DFT results

compound	space group	case	theory	cell volume per atom [Å^3/atom]	observed
ordered Ga0.75Al0.25P0.5Sb0.5	Amm2, #38	-	PET-OMat-S (machine-learned potential)	25.2	-
Al5N2As3	I-4m2	-	hybrid DFT (HSE06)	16.7	-
Ti2NbMoN2	P4mm	-	hybrid DFT (HSE06)	12.2	-
ScIn2N3	P-3m1	-0.5% biaxial strain in the (0001) plane	PET-OMat-S+D3(BJ) (machine-learned potential)	12.1	-
Fr1 La1 S2	P63/mmc, #194	-	PET-MAD-S 1.6+D3(BJ) (machine-learned potential)	32.9	-
YSc2InN4	I4/mmm	-	DFT-PBEsol	12.4	-
silver aluminum disulfide	P3m1, #156	-	DFT-PBEsol	17.9	volume 18.14 Å³/atom (diffraction)
BeCd3Te4	P3m1	-	DFT-PBEsol	31.1	-
Mg2 Pb3 S4 Se1	R3m, #160	-	PET-OMAD-S (machine-learned potential)	29.4	-
Au1 Ni4 Sn3	P4/mmm, #123	-	r2SCAN+rVV10	14.8	-
2H-carborundum	-	-0.75% biaxial strain in the (11-20) plane	r2SCAN+rVV10	10.2	unstrained SiC (P63mc): volume 10.34 Å³/atom (diffraction)
Ba1 In1 Pd1 Zn2	I4mm, #107	-	SevenNet-l3i5 (machine-learned potential)	25.0	-